{"compound": "γ-CuBr", "space_group": "F4̄3m", "system": "biaxially strained by +2% in the (001) plane", "method": "GFN1-xTB (tight binding)", "remark": "without LO-TO splitting", "top zone-centre optical mode [cm⁻¹]": 168, "expt.": "unstrained CuBr (F-43m): highest zone-centre phonon 138 cm⁻¹ (single crystal, 80 K, Raman)"}
{"compound": "PbHgTe₂", "space_group": "R3̄m", "method": "PET-OMAD-S (machine-learned potential)", "remark": "without LO-TO splitting", "top zone-centre optical mode [cm⁻¹]": 120}
{"compound": "ordered Ge₀.₃₇₅Si₀.₆₂₅", "space_group": "Amm2", "system": "biaxially strained by +3% in the (001) plane", "method": "CHGNet 0.3.0 (machine-learned potential)", "remark": "without LO-TO splitting", "top zone-centre optical mode [cm⁻¹]": 361}
{"compound": "GaSb", "system": "-1.6% axial strain in the [001] direction", "method": "PET-OMat-S (machine-learned potential)", "remark": "without LO-TO splitting", "top zone-centre optical mode [cm⁻¹]": 214, "expt.": "unstrained GaSb (zinc blende, F-43m): highest zone-centre phonon 225.6 cm⁻¹ (Raman scattering)"}
{"compound": "InBN₂", "space_group": "P3m1", "method": "SevenNet-0 (machine-learned potential)", "remark": "without LO-TO splitting", "top zone-centre optical mode [cm⁻¹]": 1066}
{"compound": "Ba₂AgSb", "space_group": "Fm3̄m", "system": "[110], [001] shear strain component = +2.25%", "method": "DFT (PBE)", "remark": "without LO-TO splitting", "top zone-centre optical mode [cm⁻¹]": 91}
{"compound": "Zr₂SnTiO₈", "space_group": "I4̄2m", "method": "MACE-MPA-0 (machine-learned potential)", "remark": "without LO-TO splitting", "top zone-centre optical mode [cm⁻¹]": 706}
{"compound": "CaF2-type CoSi₂", "method": "optB86b-vdW", "remark": "without LO-TO splitting", "top zone-centre optical mode [cm⁻¹]": 335}